Formula; Symmetry; Functional; Result; experiment
Y₅As₂O₁₀Cl; C2/m, #12; r²SCAN; "Y 4d orbital occupancy per atom 1.2; Y 4d-band center vs. VBM (occupied states) -3.10 eV; As 4s orbital occupancy per atom 1.3; As 4s-band center vs. VBM (occupied states) -6.90 eV; As 4p orbital occupancy per atom 1.7; As 4p-band center vs. VBM (occupied states) -4.14 eV"; -
C₅HN₇; P2₁/c, #14; r²SCAN+rVV10; mean atomic volume 12.8 Å³ per atom; volume 13.26 Å³/atom (100 K, diffraction)
KCuPO₄·H₂O; P2₁/c, #14; r²SCAN; mean atomic volume 11.9 Å³ per atom; volume 11.99 Å³/atom (diffraction)
Sc₆PtBi₂; P6̄2m, #189; r²SCAN; "Bi 6p orbital occupancy per atom 4.0; occupied Bi 6p band center relative to the Fermi level -3.34 eV"; -
SrPd₂Ge; P6₃/mmc, #194; r²SCAN; mean atomic volume 21.8 Å³ per atom; -
TiRhCu; Pnma, #62; r²SCAN; mean atomic volume 13.8 Å³ per atom; -
BaSiH₆; R3̄m, #166; r²SCAN shifted to the HSE06 gap; "direct-transition absorption onset at α = 1 × 10⁴ cm⁻¹ 4.12 eV; theoretical E_onset − Eg 1.10 eV; direct-transition absorption onset at α = 10 × 10⁴ cm⁻¹ 4.64 eV; direct absorption coefficient at 589 nm 0.00 per μm; η_max of an ideal 0.5 μm thick solar cell (direct transitions only) 0.0 %"; -
Ni₂RhGe; Fmmm, #69; r²SCAN; compression modulus 215 GPa; -